We ran r2SCAN on ScNbGe (space group P4/nmm) and found that its volume per atom is 19.0 Å³ per atom.
We ran r2SCAN on Ti2MnFeCo4 (space group R-3m) and found that its volume per atom is 12.5 Å³ per atom.
We ran r2SCAN on Cs2HgSn (space group P3121) and found that its volume per atom is 49.0 Å³ per atom.
In experiments on HfIr3B4 (P63/m), the volume is 10.75 Å³/atom (diffraction). We ran PBE on HfIr3B4 (space group P63/m) and found that its volume per atom is 11.0 Å³ per atom.
We ran r2SCAN on CsLiCo4As4 (space group P4/mmm) and found that its volume per atom is 18.1 Å³ per atom.
When Ca2BiH (space group I-42d) (NSP calculation) is calculated with PBE, the volume per atom is 25.5 Å³ per atom.
When Fe2WO6 (Pbcn) is measured, the volume is 10.59 Å³/atom (diffraction). When Fe2WO6 (space group P42/mmc) is calculated with PBE, the volume per atom is 34.0 Å³ per atom.
We ran r2SCAN on Ce2NiN2 (space group I4/mmm) and found that its volume per atom is 15.1 Å³ per atom.
When Hf2IrGe (space group Amm2) is calculated with PBE, the volume per atom is 18.7 Å³ per atom.
When ThFeCo4 (space group P-6m2) is calculated with r2SCAN, the volume per atom is 14.4 Å³ per atom.
When Sr3Mn3W2O12 (space group P1) is calculated with r²SCAN+U, the volume per atom is 12.6 Å³ per atom.
Experimentally, RbPbPS4 (P212121) has a volume of 26.44 Å³/atom (153 K, diffraction). When RbPbPS4 (space group P212121) is calculated with r2SCAN, the volume per atom is 27.7 Å³ per atom.
When MnAu2Zn (space group Fm-3m) is calculated with PBE, the volume per atom is 16.3 Å³ per atom.
When LiIrH8 (space group I-4) is calculated with r²SCAN+D4, the volume per atom is 8.7 Å³ per atom.
We ran r2SCAN on Ti6Nb7Mo3Cu2 (space group P4mm) and found that its volume per atom is 16.4 Å³ per atom.
When Rb2Ag2GeSe4 (space group Ibam) is calculated with r²SCAN+rVV10, the volume per atom is 27.6 Å³ per atom.